Computed values

- Ag5IO6 (R-3c): revTPSS atomic volume 13.4 Å³ per atom [observed: volume 13.63 Å³/atom (diffraction)]